crystal  symmetry  system  experimental value  functional  remark  result
AgIn2SbTe2  Cmc21  Mg on In's site, in the growth that favours it most  -  r2SCAN+rVV10 with HSE06 band edges  -  formation energy E_f of the defect with charge 0 for a Fermi level at the top of the valence band 0.63 eV; formation energy E_f of the defect with charge -1 for a Fermi level at the top of the valence band 0.70 eV
rhombohedral YOF  R-3m, No. 166  Vac(Y)^× center, Y-rich  -  r2SCAN  -  formation energy before relaxation 16.14 eV; net magnetic moment change Δμ 1 μB
Co2Ga3  P-3m1  (0001) surface, ending in Ga over Co  -  r2SCAN  -  mean of the two principal surface stresses (tension positive) 1.5 N/m
strontium indium oxide Sr2In2O5  C2/m, No. 12  Vac(Sr) center  -  r2SCAN with HSE06 band edges  further charges may be stable  transition level ε(0/2+) measured from the VBM 0.38 eV; transition level ε(0/2+) measured down from the CBM 2.65 eV; transition level ε(2-/1-) measured from the VBM 1.25 eV; transition level ε(2-/1-) measured down from the CBM 1.78 eV
cinnabar (HgS)  P3221  Hg and S on each other's sites, charge: 0  -  r2SCAN+rVV10  -  formation energy of a pair of neighbouring anti-site defects 2.39 eV
zinc-blende SiC  -  O(C)-O(C)  -  r2SCAN  -  E(d = 4.36 Å) − E(nearest pair) for q = +4 (lowest found) -0.40 eV
Sr3VMnO7  I4/mmm, No. 139  configurationally random alloy  -  r2SCAN+U  -  V/N 12.7 Å3/atom
Cu2MgSiTeSe3(1 1 0) slab  Cm, No. 8  terminated by half a plane of Mg, with Te beneath and, on the other side, terminated by half a plane of Mg, with Se beneath  -  r2SCAN  -  surface energy γ̄ (mean of top and bottom surfaces) 0.46 J/m²; average of the principal surface stresses (mean of both faces, tension positive) -0.2 N/m
calcium gallium oxide Ca5Ga6O14  Cmc21, No. 36  Ca(Ga) center, site 8b at 0.24 0.1 0.27  -  r2SCAN with HSE06 band edges  further charges may be stable  number of unpaired spins in charge state 0 1; number of unpaired spins in charge state -1 0.00
ZrSiO4  I41/amd, No. 141  Y(Zr)-Y(Zr)  -  PBE0  -  transition level ε(1-/0) measured from the VBM 0.89 eV; transition level ε(2-/1-) measured from the VBM 1.13 eV
double perovskite Bi2NiMnO6(1 0 -1) slab  P21/c, No. 14  terminated by half a plane of O, with half a plane of O, O, Bi2NiMn, O, 2 O, 2 O and O beneath  -  r2SCAN+U  -  sphere-integrated magnetisation of the outermost nickel atoms 1.57 μB; sphere-integrated magnetisation of the outermost manganese atoms 2.59 μB
ErMoO4F  P21/c  interstitial H  -  r2SCAN with HSE06 band edges  -  number of unpaired spins in charge state +1 0.00; number of unpaired spins in charge state 0 1
Ni0.254Rh0.746  Fm-3m, No. 225  configurationally random alloy  -  r2SCAN  -  average first-neighbour Ni–Ni interatomic distance 2.61 angstrom; mean Ni–Rh NN distance 2.63 angstrom; average first-neighbour Rh–Rh interatomic distance 2.66 angstrom
GdTa3O9  P21/m  (001) surface, ending in 2 O over Gd  -  r2SCAN  -  vertical relaxation of surface oxygen (negative towards the centre of the slab) 0.01 angstrom
yttrium vanadium oxide Y3VO6  R-3, No. 148  (11-20) surface, O-terminated, with Y and O beneath, from the bulk band edges  -  r2SCAN+U  -  E_vac − E_VBM 3.47 eV
Ba2GeP2  P21/c, No. 14  C(P) center, site 4e at 0.24 0.6 0.66, in the growth that favours it most  -  r2SCAN+rVV10 with HSE06 band edges  -  formation energy (EF = Eg/2) 2.97 eV
lutetium bismuth oxide LuBiO4  C2/c, No. 15  (1 1 0) surface, O-terminated, with Bi beneath  -  r2SCAN  -  mean of the two principal surface stresses (tension positive) -1.3 N/m
As2O5  P212121, No. 19  Li(i) center, in equilibrium with the phases into which the crystal would decompose  -  r2SCAN with HSE06 band edges  further charges may be stable  formation energy (EF = Eg/2) -0.36 eV
YTiGe  I4/mmm  (101) surface, ending in Ge over Ti and, on the other side, ending in Y over Ti  -  r2SCAN  -  surface energy γ̄ (mean of top and bottom surfaces) 1.78 J/m²; average of the principal surface stresses (mean of both faces, tension positive) 1.3 N/m
nickel oxide NiO  Fm-3m, No. 225  -  volume = 9.12 Å³/atom (diffraction)  r2SCAN+U  -  V/N 9.2 Å3/atom
titanium vanadium carbide Ti2VC2  C2/m, No. 12  (0 0 1) surface, V-terminated, with TiC beneath  -  r2SCAN  -  surface energy 2.53 J/m²
ilmenite ZnSnO3(10-14) slab  -  O-terminated, with 2 O beneath  -  r2SCAN  -  surface energy 1.06 J/m²
Ge2SiO6  C2/c, No. 15  Vac(O) center, site 8f at 0.25 0.05 0.71  -  DD-RSH-CAM  further charges may be stable  transition level ε(0/2+) measured from the VBM 3.58 eV; transition level ε(0/2+) measured down from the CBM 5.45 eV
Rb3BAs2(0 0 1) slab  C2/c, No. 15  Rb-terminated, with As beneath, from the bulk band edges  -  r2SCAN+rVV10  -  CBM depth below vacuum 0.56 eV